- tetragonal LiBiCrO4 (space group P4322, tetragonal): PBE+U lattice constant a 6.497 Å, lattice constant c 8.693 Å
- tetragonal GeSb2S4 (space group I-4m2, tetragonal): PBE formation energy -0.2 eV per atom
- trigonal Sn3SSe5 (space group P3m1, trigonal): HSE06@PBE calculated band gap 1.1 eV [lab value: Sn3SSe5 (alloy, P-3m1): optical gap 1.41 eV (300 K, piezoreflectance)]
- tetragonal ZrMoC2 (space group P4/mmm, tetragonal), +0.75% uniaxial strain along [001]: PBEsol volume 11 Å³ per atom
- monoclinic SrLuAl4Ge4 (space group P2/m, monoclinic): PBEsol density of states within about 0.2 eV of the Fermi level 0.210 states/eV per atom
- trigonal SnSi3 (space group P3m1, trigonal), at 3 GPa: GFN1-xTB (tight binding) volume 23 Å³ per atom
- Zr2W3Ti3Si8 (space group Pmm2): PBE lattice constant a 3.136 Å, lattice constant b 8.072 Å, lattice constant c 9.992 Å, density 7.236 g/cm³, mean distance to the nearest neighbour 2.625 Å, shortest distance from Si to its first shell of neighbours 2.597 Å
- Cu2InGaO4 (space group P2/m), -1% uniaxial strain along [100]: revPBE+D3(BJ) (remark: doubtful: the gap is so narrow that the bands may be inverted) hole mass (harmonic mean over directions) 1.087 m_e
- 2H-WSe2 (space group P63/mmc), +3% biaxial strain in the (0001) plane: PBE+D3(BJ) (remark: without LO-TO splitting) highest zone-center phonon frequency 297 cm⁻¹ [lab value: unstrained WSe2 (P63/mmc): highest zone-centre phonon 310 cm⁻¹ (resonant Raman scattering)]
- LiCdPO4 (space group Pnma), -0.75% uniaxial strain along [100]: PBEsol longest distance from O to its first shell of neighbours 1.569 Å, mean transverse strain 0.231 %
- 4H-silicon carbide, started as P63mc: HSEsol calculated smallest direct gap 4.317 eV [lab value: SiC (cubic, F-43m): smallest direct gap 6.0 eV (300 K)]
- GaSBr, isolated sheet: PW91 calculated band gap 1.5 eV
- monoclinic PbCdTe2 (space group Cm, monoclinic): rev-vdW-DF2 calculated band gap 0.6 eV
- zinc telluride, -1% biaxial strain in the (110) plane: PW91 calculated band gap 1.0 eV [lab value: unstrained ZnTe (F-43m): band gap 2.39 eV (2 K)]
- monoclinic Co3NiSi8 (space group C2/m, monoclinic), +1% uniaxial strain along [010]: r2SCAN density of states within about 0.4 eV of the Fermi level 0.264 states/eV per atom, energy relative to the unstrained cell 0.924 meV/atom, uniaxial stress, positive in tension 2.316 GPa
- LuAlO3 (space group R3c), +1.6% biaxial strain in the (0001) plane: PBEsol volume 10 Å³ per atom
- Y2OTe2 (space group P-6m2): PBE formation energy -1.9 eV per atom
- WSnS3Te (space group P-6m2): PBE+D3(BJ) formation energy -0.4 eV per atom
- 2H-zinc sulphide, +1.2% biaxial strain in the (0001) plane: PBE+D3 calculated band gap 2.2 eV [lab value: unstrained ZnS (2H, P63mc): band gap 3.91 eV (2 K, gap at Gamma)]
- EuCu5Sn (space group P63/mmc): PBE+U lattice constant a 5.136 Å, lattice constant c 20.35 Å
- rhombohedral yttrium orthoaluminate (space group R32, rhombohedral), at 4 GPa: LDA volume 11 Å³ per atom [lab value: YAlO3 (P63/mmc) at ambient pressure: volume 12.34 Å³/atom (diffraction)]
- rhombohedral Fe2Co4PbSi (space group R-3m, rhombohedral), -1% biaxial strain in the (0001) plane: PBE strain normal to the (0001) plane 1.395 %
- CoNi3GeSi3 (space group Pm): GFN1-xTB (tight binding) (remark: doubtful: it relaxed to a cell whose proportions differ from the given one's by over 8%) bulk modulus 108 GPa
- CuAu-ordered Ga2SbAs, +1.12% shear strain between [110] and [001]: PBE energy relative to the unstrained cell 0.408 meV/atom, shear stress 0.445 GPa